Computed values

## K$_{2}$MoO$_{4}$ (potassium molybdate) in Fd$\bar{3}$m, on the lattice of Ag2MoO4
mBJ results
calculated lowest direct bandgap: 5.545 eV

## AlSiO$_{3}$ in P$\bar{3}$1m, +1.5% biaxial strain in the (0001) plane, other dimensions held
GLLB-SC results
hole effective mass m$_{h}$* harmonically averaged over directions: 0.947 mₑ

## Li$_{2}$ThAs$_{2}$ in P$\bar{3}$m1
r2SCAN results
c$_{13}$: 30.18 GPa
c$_{33}$: 93.32 GPa
c$_{44}$: 34.00 GPa
Poisson's ratio (Voigt–Reuss–Hill average): 0.220
longitudinal sound speed in the polycrystalline material: 4.261 km/s
v$_{t}$ (polycrystal): 2.554 km/s

## Sn$_{3}$SSe$_{3}$Te$_{2}$ in P3m1
r2SCAN+D3(BJ) results
mean atomic volume: 27.7 Å^3/atom

## Cd$_{2}$GeS$_{4}$ in I$\bar{4}$2m
HSE06 results
calculated lowest direct bandgap: 3.172 eV
hole effective mass m$_{h}$* harmonically averaged over directions: 0.856 mₑ

## cooperite (platinum(II) sulfide), +1.5% biaxial strain in the (001) plane
rSCAN results
mean atomic volume: 19.0 Å^3/atom
expt.: unstrained PtS (P42/mmc): volume = 18.36 Å³/atom (diffraction)

## Pd$_{3}$SeS$_{5}$ in R3, +1% biaxial strain in the (0001) plane
rev-vdW-DF2 results
electronic DOS in a window of about ±0.2 eV centered on the Fermi energy: 0.353 states/eV per atom
strain energy: 1.828 meV atom⁻¹
mean in-plane stress σ$_{∥}$ (positive = tensile): 1.700 GPa

## Ti$_{2}$Au$_{2}$AlGa in P$\bar{4}$m2
r2SCAN results
hole effective mass m$_{h}$* harmonically averaged over directions: 1.402 mₑ
shear modulus (VRH average): 56.67 GPa
Young's modulus E in the Hill approximation: 148.6 GPa
c$_{11}$: 218.9 GPa
c$_{12}$: 68.50 GPa

## Mg$_{2}$ZnS$_{2}$Se in Cmc2$_{1}$
MS0 results
remark: doubtful: it includes the strain energy of another functional's geometry
ΔE$_{f}$: -1.28 eV/atom

## alpha-Zn3P2 in P42/nmc, -3% biaxial strain in the (001) plane
GW (G0W0@r2SCAN) results
calculated band gap: 0.75 eV
expt.: unstrained Zn3P2 (P42/nmc): band gap = 1.5 eV (300 K, direct)

## In2Te in Fmm2, +5.4% shear strain between [100] and [010]
PBEsol+D3(BJ) results
electronic DOS in a window of about ±0.2 eV centered on the Fermi energy: 0.325 states/eV per atom
mean Fermi velocity ⟨v$_{F}$⟩: 6.935 10⁵ m/s

## cubic double perovskite Sr$_{2}$CrTaO$_{6}$, spins alternating (001) planes
r2SCAN results
density: 6.791 g cm⁻³
mean nearest-neighbour distance: 2.137 Å